We ran r2SCAN+rVV10 on Sc5Te2 in Cmcm and found that its calculated band-gap energy is 0.00 eV. As measured, Cs1 Ge1 S5 Ta1 (triclinic) has a band gap of 1.99 eV. We ran G0W0 with spin-orbit coupling on triclinic Cs1 Ge1 S5 Ta1 in P1̄, no. 2 and found that its calculated band-gap energy is 2.90 eV. Experimentally, N3 V1 Zn2 (alloy, P63mc) has a band gap of 2.15 eV (film, optical transmittance edge). When orthorhombic N3 V1 Zn2 in Cmc2₁, no. 36 is calculated with an optimally tuned hybrid with spin-orbit coupling, the calculated band-gap energy is 2.17 eV. We ran DFT-r2SCAN on orthorhombic Cs2 Cu1 Nb1 S4 in Fddd, no. 70 and found that its calculated band-gap energy is 2.19 eV. We ran DFT-HSE06 on CsAg3Se2 in C2/m and found that its calculated band-gap energy is 0.98 eV. When trigonal K3 O8 V3 in P3̄m1, no. 164 is calculated with r2SCAN+U+rVV10, the calculated band-gap energy is 1.39 eV. We ran DFT-HSE06 on CdGa2GeN4 in I-42m and found that its calculated band-gap energy is 2.44 eV. In the lab, GaS (P63/mmc) shows a band gap of 2.5 eV. When β-GaS is calculated with DD-RSH-CAM with spin-orbit coupling, the calculated band-gap energy is 2.77 eV. We ran DFT-r2SCAN on NaNbO2 in P63/mmc and found that its calculated band-gap energy is 1.72 eV. We ran DD-r2SCANH with spin-orbit coupling on tetragonal Cu2 Li1 S4 Sb1 in I4̄2m, no. 121 and found that its calculated band-gap energy is 1.01 eV. We ran HSEsol on orthorhombic Cd2 Hg1 S1 Se2 in Cmc2₁, no. 36 and found that its calculated band-gap energy is 1.11 eV. We ran DFT-HSE06 on monoclinic Hf1 O6 V2 in C2/m, no. 12 and found that its calculated band-gap energy is 2.97 eV. We ran QSGW on nordenskiöldine (CaSn(BO₃)₂) and found that its calculated band-gap energy is 8.53 eV. When La6Rh3Te in P21/m is calculated with r2SCAN+rVV10, the calculated band-gap energy is 0.00 eV. We ran r2SCAN+rVV10 on trigonal B4 C16 N16 W1 Zn1 in P3̄m1, no. 164 and found that its calculated band-gap energy is 0.00 eV. When monoclinic ordered Sr₀.₇₅Ca₀.₂₅HfO₃ in Pm, no. 6 is calculated with an optimally tuned hybrid with spin-orbit coupling, the calculated band-gap energy is 6.65 eV. When hexagonal Hf2 N3 Ti1 in P6₃/mmc, no. 194 is calculated with DFT-r2SCAN, the calculated band-gap energy is 0.00 eV. When TmGaTe2 in R-3m is calculated with DFT-HSE06 (remark: 4f levels left out), the calculated band-gap energy is 0.11 eV. We ran DD-RSH-CAM with spin-orbit coupling on orthorhombic As1 In1 Te1 Zn1 in Pmn2₁, no. 31 and found that its calculated band-gap energy is 1.28 eV. We ran DFT-HSE06 on Ca12PbTi11(BO3)24 in P-1 and found that its calculated band-gap energy is 4.66 eV. Experimentally, CdTe0.2S0.8 (alloy) has an optical gap of 2.0 eV (film, direct allowed transition, Tauc plot). When tetragonal ordered CdTe₀.₂S₀.₈ in I4̄m2, no. 119 is calculated with DFT-HSE06, the calculated band-gap energy is 1.33 eV. When palmierite-type Ba₃Nb₂O₈ in R3̄m, no. 166 is calculated with DFT-HSE06, the calculated band-gap energy is 6.14 eV. We ran DFT-HSE06 on LiLa(CO3)2 in C2/c and found that its calculated band-gap energy is 6.95 eV. We ran r2SCAN+rVV10 on La2Te in R-3m and found that its calculated band-gap energy is 0.00 eV. When orthorhombic Lu1 Rb1 Se3 Zn1 in Cmcm, no. 63 is calculated with DFT-HSE06, the calculated band-gap energy is 3.09 eV. When hexagonal Bi2Ge2Te5 in P-3m1 is calculated with DFT-HSE06, the calculated band-gap energy is 0.98 eV. We ran DFT-HSE06 on monoclinic Cr1 Pb23 Sn8 Te32 in Cm, no. 8 and found that its calculated band-gap energy is 0.00 eV. When trigonal Ag18 Al9 Bi1 In8 O36 in P3̄m1, no. 164 is calculated with r2SCANh, the calculated band-gap energy is 1.82 eV. In experiments on Tl2S (R3), the band gap is 1.12 eV (anti-CdI2-type superstructure, optical absorption). We ran DD-RSH-CAM with spin-orbit coupling on carlinite (Tl₂S) and found that its calculated band-gap energy is 1.17 eV. We ran DFT-HSE06 on tetragonal In2 Si1 Te4 in I4̄, no. 82 and found that its calculated band-gap energy is 0.62 eV. We ran DFT-HSE06 on monoclinic As2 Ba1 Ga2 in P2/m, no. 10 and found that its calculated band-gap energy is 0.53 eV. We ran DFT-r2SCAN on orthorhombic B3 Hf1 Nb1 in Cmcm, no. 63 and found that its calculated band-gap energy is 0.00 eV.